Simulation summary

Crystal; Space group; System; measured; Method; Remark; Result
L12-ordered Fe3Pt; -; -; -; DFT-HSE06; -; formation enthalpy -0.27 eV atom⁻¹
scheelite-type CaMoO4; I41/a; -; bulk modulus 81.5 GPa (powellite (scheelite type), K' fixed at 4, high-pressure X-ray diffraction); r²SCAN, Reuss's bound at 300 K; -; bulk modulus B 79 GPa
BaFeF4; Cmc21; -; volume 15.33 Å³/atom (diffraction); HSEsol; -; V/N 14.8 Å³ per atom
tetragonal spinel LiZnNbO4; -; -; -; HSEsol; -; formation enthalpy -2.40 eV atom⁻¹
scheelite-type NaIO4; I41/a; -; a = 5.32, c = 11.93 Å (scheelite type); HSEsol; -; "a 5.301 Å; c 11.655 Å"
kyawthuite (BiSbO4); C2/c, No. 15; -; highest zone-centre phonon 783 cm⁻¹ (powder, Raman); r²SCANh; without LO-TO splitting; highest-frequency Γ mode without LO–TO splitting 800 cm-1
3R-LaCuO2; -; -; -; HSEsol; -; highest zone-center phonon frequency with LO-TO splitting 720 cm-1
Li2O; Fm-3m, No. 225; based on the r2SCAN crystal structure; band gap 8.0 eV (single crystal); r²SCANh; -; theoretical band gap Eg 6.59 eV
PrNi5; P6/mmm; -; formation enthalpy -161 kJ/mol (298 K, uses interpolated dissolution enthalpy for Pr, aluminium solution calorimetry); revPBE; -; formation enthalpy -0.25 eV atom⁻¹
rock salt SrO; -; -; zone-centre TO phonon 227 cm⁻¹; DFT (LDA); -; frequency of the q = 0 transverse optical mode 216 cm-1
ZrSnS3; Pnma; -; highest zone-centre phonon 331.5 cm⁻¹ (single crystal, 5 K, Raman); PBEsol, harmonic, on the crystal relaxed again in that; without LO-TO splitting; highest-frequency Γ mode without LO–TO splitting 331 cm-1
Zr5Pb3; P63/mcm, No. 193; -; volume 23.04 Å³/atom (diffraction); B3LYP; -; V/N 24.2 Å³ per atom
K3SmGa3B12S12I; P6322, No. 182; based on the r2SCAN crystal structure; optical gap 2.35 eV (diffuse reflectance); HLE17; 4f levels left out; theoretical minimum vertical gap between the valence and conduction bands 2.85 eV
monoclinic MgWO4; -; -; -; r²SCAN+D3; -; "G_iso 70.3 GPa; polycrystalline Young's modulus E 183 GPa; orientation-averaged Poisson's ratio 0.302; C11 237 GPa; C12 107 GPa; C13 107 GPa"
C15 ZrCr2; Fd-3m; -; -; BLYP; -; "G_iso 42.5 GPa; polycrystalline Young's modulus E 117 GPa; orientation-averaged Poisson's ratio 0.383; C11 219 GPa; C12 142 GPa; C13 142 GPa"
Ni3S4; Fd-3m; -; volume 15.10 Å³/atom (diffraction); revPBE+D3; D3 may have made this false; V/N 14.5 Å³ per atom
Na3AlF6; P21/c, No. 14; -; formation enthalpy -3284 kJ/mol (cryolite, 298 K); HSE06+D3; -; formation enthalpy -3.33 eV atom⁻¹
211 MAX phase Ta2AlC; -; -; -; OFR2; -; formation enthalpy -0.57 eV atom⁻¹
cadmoselite (CdSe); -; -; bulk modulus 55 GPa; HSE06+D3; -; bulk modulus B 56 GPa
half-Heusler HfPdSn; -; -; a = 6.299 Å (diffraction); revPBE+D3; -; a 6.280 Å
LiI; Fm-3m; -; electronic permittivity 3.8; PBE+D3; -; high-frequency dielectric constant 4.35
Fe4O5; Cmcm, No. 63; -; -; DFT-r2SCAN; -; "G_iso 76.9 GPa; polycrystalline Young's modulus E 205 GPa; orientation-averaged Poisson's ratio 0.332; C11 346 GPa; C12 149 GPa; C13 130 GPa"
Bi2ZnB2O7; Pba2, No. 32; -; -; vdW-DF-cx; -; "G_iso 46.1 GPa; polycrystalline Young's modulus E 120 GPa; orientation-averaged Poisson's ratio 0.307; C11 171 GPa; C12 70.7 GPa; C13 70.8 GPa"
VOCl; Pmmn; -; -; vdW-DF2; in its own antiferromagnetic order; magnetic moment per atom 0.00 μB per atom
La3Ni; Pnma, No. 62; -; -; RPBE; -; "a 7.277 Å; b lattice parameter 10.414 Å; c 6.707 Å"
MgIn2S4; Imma; -; -; PBE0; -; theoretical band gap Eg 2.68 eV
orthorhombic Fe7C3; Pnma, No. 62; -; volume 9.31 Å³/atom (diffraction); r²SCAN, at 300 K with vibrations; -; V/N 9.2 Å³ per atom
c-BAs; -; -; -; DFT-HSE06; -; formation enthalpy -0.11 eV atom⁻¹
CsB3O5; P212121, No. 19; -; volume 13.35 Å³/atom (diffraction); r²SCAN+D3; -; V/N 13.3 Å³ per atom
A-type Pr2O3; P-3m1, No. 164; -; Pr2O3 (P321): volume 15.40 Å³/atom (diffraction); vdW-DF-cx; -; V/N 15.6 Å³ per atom
CsSc(SeO3)2; Pnma, No. 62; -; volume 17.12 Å³/atom (298 K, diffraction); AM05; -; V/N 18.1 Å³ per atom
marcasite RuP2; -; -; -; optB88-vdW; -; formation enthalpy -0.60 eV atom⁻¹